{"compound": "SrClI", "space_group": "P4/nmm", "method": "DFT-LDA", "computed bandgap [eV]": 3.63}
{"compound": "ZnCa3N2O", "space_group": "No. 123", "method": "TM", "computed bandgap [eV]": 0.43}
{"compound": "BiNaK2", "space_group": "No. 194", "system": "-1% biaxial strain parallel to (0001)", "method": "r2SCAN meta-GGA", "computed bandgap [eV]": 0.39}
{"compound": "Cd5Se3Te2", "space_group": "R3m", "system": "+1.5% uniaxial strain along [0001], other dimensions held", "method": "DFT (PBEsol)", "remark": "doubtful: the gap is so narrow that the bands may be crossed or inverted", "computed bandgap [eV]": 0.03, "experiment": "CdSe0.6Te0.4 (hexagonal, P63mc): band gap 1.55 eV (film, optical absorption)"}
{"compound": "Hg4ZnSeTe4", "space_group": "R3m", "method": "B3LYP", "computed bandgap [eV]": 0.19}
{"compound": "LaSrMgIn", "space_group": "F-43m", "method": "HSE06 hybrid DFT", "computed bandgap [eV]": 0.00}
{"compound": "Al8NiCu3", "space_group": "No. 221", "method": "HSE06 hybrid DFT", "computed bandgap [eV]": 0.00}
{"compound": "CrRbS2", "space_group": "No. 160", "method": "HSE06 hybrid DFT", "computed bandgap [eV]": 2.49}
{"compound": "MgRbAsBr5Cl", "space_group": "No. 1", "method": "HSE06 hybrid DFT", "computed bandgap [eV]": 3.98}
{"compound": "Pd5Hf", "space_group": "No. 10", "method": "r2SCAN+SOC", "computed bandgap [eV]": 0.00}
{"compound": "chalcopyrite MgSiAs2", "method": "sX-LDA", "computed bandgap [eV]": 1.55, "experiment": "band gap 1.83 eV"}
{"compound": "ε1-Cu3Ge", "space_group": "Pmmn", "method": "r2SCAN+SOC", "computed bandgap [eV]": 0.00}
{"compound": "lautite (CuAsS)", "method": "HSE06 hybrid DFT", "remark": "doubtful", "computed bandgap [eV]": 0.60}
{"compound": "B7P2N3Sb2", "space_group": "R3m", "method": "SCAN", "computed bandgap [eV]": 0.00}
{"compound": "KPtO6I", "space_group": "P312", "system": "+1.5% biaxial strain in the (11-20) plane, other dimensions held", "method": "HSE06 hybrid DFT", "computed bandgap [eV]": 3.76}
{"compound": "Cu4RhW", "space_group": "No. 216", "method": "HISS", "computed bandgap [eV]": 0.00}
{"compound": "ordered GeS0.5Se1.5", "space_group": "No. 8", "method": "DFT-LDA", "computed bandgap [eV]": 0.90}
{"compound": "IrSb2", "space_group": "No. 225", "method": "DFT (PBEsol)", "computed bandgap [eV]": 0.00, "experiment": "IrSb2 (P21/c): band gap 0.98 eV (polycrystal, from high-temperature transport measurements)"}
{"compound": "Zn3SSe2", "space_group": "No. 119", "system": "+0.8% biaxial strain parallel to (001)", "method": "B3LYP", "computed bandgap [eV]": 2.87}
{"compound": "TaNbWRu3", "space_group": "Pm", "method": "SG4", "computed bandgap [eV]": 0.00}
{"compound": "VCa3O4", "space_group": "No. 65", "method": "HSE06 hybrid DFT", "remark": "not the ground state", "computed bandgap [eV]": 2.40}
{"compound": "YMgGa", "space_group": "P63mc", "system": "at 4 GPa", "method": "LDA (VWN)", "computed bandgap [eV]": 0.00}
{"compound": "Zn3Cd3Se2Te4", "space_group": "No. 8", "method": "GW (G0W0 from r2SCAN)", "computed bandgap [eV]": 1.40}
{"compound": "AuK2Cs3Sb2", "space_group": "No. 166", "system": "-1.2% biaxial strain parallel to (0001)", "method": "RS-DDH", "computed bandgap [eV]": 1.91}